monoclinic BiS₂ (bismuth disulfide) (C2/m), -0.8% uniaxial deformation along [001] | evGW0@r2SCAN | theoretical minimum direct energy gap 1.771 eV
trigonal GeBi₂Sb₂Te₇ (P3̄m1) | HSE06@PBE | theoretical minimum direct energy gap 0.524 eV
trigonal LiRhSe₂ (P3̄m1), pressurized to 4 GPa | r2SCAN | theoretical minimum direct energy gap 0.897 eV
GeAs4S7 (P-3m1) | HSEsol | theoretical minimum direct energy gap 0.939 eV
Ag2GeS3 (Cmc21), -1.2% uniaxial strain along [010] | optB86b-vdW | theoretical minimum direct energy gap 0.772 eV [measured: unstrained Ag2GeS3 (Cmc21): smallest direct gap = 2.13 eV (powder, UV-vis diffuse reflectance)]
C5H6IN3O2 (P212121) | HSE06+D3(BJ) | theoretical minimum direct energy gap 2.579 eV [measured: optical gap = 2.53 eV (UV-Vis transmission cutoff)]
monoclinic C₂As₂F₁₂N₂Te₄ (P2₁/c) | rVV10 | theoretical minimum direct energy gap 1.382 eV
monoclinic Rb₂LiI₃Br₆ (C2/m) | HSE06 | theoretical minimum direct energy gap 2.971 eV | harmonic mean of the directional hole effective masses 2.320 m_e
triclinic Bi₂Sb₄Se₉ (P1̄) | GW (G0W0@r2SCAN) | theoretical minimum direct energy gap 0.327 eV
hexagonal MgHCl (P6₃/mmc), (112̄0) plane strained biaxially by +0.75% | LDA | theoretical minimum direct energy gap 2.595 eV
hexagonal Zn₃S₂Se (P6₃mc) | evGW0@r2SCAN | theoretical minimum direct energy gap 3.227 eV
rhombohedral CaLa₂SnO₆ (R3̄) | SG4 | theoretical minimum direct energy gap 4.404 eV
trigonal PtS₂ (platinum disulfide) (P3̄m1), at the lattice parameters of NiS₂ | r2SCAN (remark: doubtful: the gap is so narrow that the bands may be crossed or inverted) | theoretical minimum direct energy gap 0.534 eV
orthorhombic Ca₂TiSe₄ (Cmmm) | PBEsol | theoretical minimum direct energy gap 0.244 eV
orthorhombic Sr₂CdBi₂ (Cmc2₁) | B3LYP | theoretical minimum direct energy gap 0.835 eV
rhombohedral HgSbP (R3m), at the lattice parameters of HgAsP | HISS+SOC (remark: doubtful: it relaxed to a cell whose proportions differ from the given one's by over 8%) | theoretical minimum direct energy gap 1.377 eV